At the rSCAN level, silver(110) surface (film thickness 8.5 Å) (remark: doubtful: it includes the strain energy of another functional's geometry) shows a γ_surf of 1.04 J/m2. In experiments on Ag (Fm-3m), the mean surface energy is 1.14 J/m² (crystal-vapor). At the DFT-PBE level, a neutral vacant P site (Va_P) in ordered AlP0.5Sb0.5 in P-4m2 (vs. pure elements, 32 atoms/cell) shows an energy of formation of 3.69 eV. At the PW91 level, a neutral vacant In site (Va_In) in ordered In0.75Ga0.25As in P-43m (vs. pure elements, 32 atoms/cell) (remark: doubtful: it includes the strain energy of another functional's geometry) shows an energy of formation of 3.15 eV. According to DFT (LDA), Br1 Ga1 S1 in Pmmn (remark: doubtful) has a CBM effective mass of 0.62 m₀. At the DFT-PBEsol level, V3B4 in Immm shows a volume of 8.4 Å³ per atom. Measurements on it find a volume of 8.52 Å³/atom (diffraction). According to PET-MAD-S 1.6+D3(BJ) (machine-learned potential), Bi1 Sb1 Se1 Te2 in Pm has a volume of 32.1 Å³ per atom. At the DFT-PBEsol level, the (110) surface of barium iron sulfide BaFe2S3 in Cmcm (film thickness 13.2 Å) (remark: doubtful) shows a D(E) averaged from about 0.2 eV below to about 0.2 eV above EF of 0.639 states/eV per atom. According to DFT-PBE, ordered CdS0.2Se0.4Te0.4(11-20) surface in R3m (film thickness 4.5 Å) has an EA of 3.73 eV.